CaGaN (P4/nmm): calculated and measured properties

Lattice constant a: calculated: DFT (r2SCAN) 3.561 Å; DFT-PBE 3.591 Å; DFT-PBEsol 3.534 Å | lab: 3.57 Å (Z phase, filled θ-CuTi type)
Volume: calculated: DFT (r2SCAN) 15.87 Å³/atom; SevenNet-l3i5 (machine-learned potential) 16.3 Å³/atom; MACE-MPA-0 (machine-learned potential) 16.05 Å³/atom; PET-OMAD-S (machine-learned potential) 15.52 Å³/atom; optB86b-vdW 15.82 Å³/atom; vdW-DF3-opt2 15.77 Å³/atom; optB88-vdW 16.21 Å³/atom; hybrid DFT (HSE06) 16 Å³/atom; MS-B86bl 16.49 Å³/atom; DFT (LDA) 15.12 Å³/atom; BLYP 17.09 Å³/atom; DFT-PBE 16.25 Å³/atom; r2SCAN+rVV10 15.68 Å³/atom; DFT-PBEsol 15.53 Å³/atom | lab: 16.05 Å³/atom (diffraction)
Lattice constant c: calculated: DFT (r2SCAN) 7.505 Å; DFT-PBEsol 7.464 Å; DFT-PBE 7.549 Å | lab: 7.558 Å (diffraction)